[SevenNet-l3i5 (machine-learned potential)] ordered Hf0.5Zr0.5Si0.5Ge0.5O4 [I-4m2]: ΔE_f = -2.8 eV per atom
[PBEsol] L12 FeNi3 [Pm-3m] (remark: doubtful): average band velocity magnitude at E_F = 2.884 10⁵ m/s
[PBEsol] RbKSn2O3 [R-3m], neutral K-on-Rb antisite, under +1% of biaxial strain in the (0001) plane (on the ordered crystal's own axes), 28-atom cell: mean outward relaxation of the nearest neighbours around the defect = -0.029 Å, max. displacement of host atoms = 0.029 Å
[PBE] ordered GeS0.25Se0.75, neutral vacant selenium site (site 2 of 3) in a sheet, 32-atom supercell, elemental reference states (remark: doubtful: it includes the strain energy of another functional's geometry): defect formation enthalpy ΔH_f = 1.8 eV
[PBE] Pb3C2Ge [P3m1], (11-20) surface, 6.0 Å film: density of states within about 0.2 eV of the Fermi energy = 0.231 states/eV per atom
[PBEsol] rhombohedral LaOF [R-3m], (11-20) surface, 6.0 Å film: average nearest-neighbour interatomic distance = 2.381 Å, z_max − z_min of the slab's atomic positions = 4.064 Å, shortest interatomic distance = 2.293 Å
[PBE] clinopyroxene magnesium metagermanate, substitutional lithium on the magnesium site (site 1 of 2), with 25% lithium: total magnetization of the cell = 1 Bohr magnetons, maximum atom-resolved spin moment = 0.343 Bohr magnetons
[PBEsol] ordered Ga0.5Al0.5P [P1], neutral vacant gallium site (site 2 of 2), 32 atoms per supercell (remark: doubtful): total magnetization of the cell = 1.009 Bohr magnetons
[LAK] SnZrTe [P4/nmm], neutral zirconium self-interstitial, 24-atom supercell, elemental reference states (remark: doubtful: it includes the strain energy of another functional's geometry): defect formation enthalpy ΔH_f = 5.0 eV
[rigid-ion Morse (force field)] scandium oxide [R-3]: cell volume per atom = 12 Å3/atom [expt.: Sc2O3 (Ia-3): volume = 11.80 Å³/atom (diffraction)]
[r²SCAN] Ag2PdO2 [Immm], (100) surface, 9.2 Å film: surface energy σ = 1.4 J/m²
[PBE+D3(BJ)] Ga5InTe6 [Cm]: CBM effective mass = 0.15 m0
[r²SCAN] 1T-PtSe2 [P-3m1], sheet, 3 layers: CBM depth below vacuum = 4.7 eV
[WC] lutetium niobate [P2/c], neutral vacant lutetium site, 24 atoms per supercell: total magnetization of the cell = 3 Bohr magnetons, maximum atom-resolved spin moment = 0.509 Bohr magnetons
[PBEsol] GdZn [Pm-3m], (110) surface, 5.0 Å film: average nearest-neighbour interatomic distance = 2.956 Å, z_max − z_min of the slab's atomic positions = 2.772 Å, shortest interatomic distance = 2.956 Å
[PBE] AlGa5SiAs5 [R3], small pair separation: binding energy E_b of the defect pair (negative for attraction) = -0.147 eV
[SCAN] ReVMo2S8 [Pmm2], neutral vacant molybdenum site (site 2 of 2), 24-atom supercell, elemental reference states (remark: doubtful: it includes the strain energy of another functional's geometry): defect formation enthalpy ΔH_f = 5.7 eV
[PBE0@PBE] ordered HfGe0.5Si0.5O4 [I-4m2]: computed widest band gap in the vicinity of the Fermi level = 7.592 eV, computed HOMO-LUMO energy gap ΔE_HL = 7.592 eV
[PBE] (11-20) ordered Cd0.5Zn0.5Te surface [P3m1], thickness t = 6.8 Å: ionization potential = 5.5 eV
[PET-OMat-S (machine-learned potential)] Nb2ZrHf3C3N3 [Pm]: cell volume per atom = 12 Å3/atom
[LDA] BiPb2Sr2As2Cl3 [Cm] (remark: doubtful: the gap is so narrow that the bands may be crossed or inverted): computed bandgap energy = 0.1 eV
[LDA] (1 0 0) niobium arsenide surface [I4_1md], thickness t = 6.9 Å: electron work function = 4.8 eV
[HSE06] beta-GaS [P63/mmc], sheet, 1 layer: CBM depth below vacuum = 3.5 eV
[PBE] (1 0 0) BiNa2SbO4 surface [C2], thickness t = 14.7 Å: average nearest-neighbour interatomic distance = 2.130 Å, z_max − z_min of the slab's atomic positions = 13.86 Å, shortest interatomic distance = 1.986 Å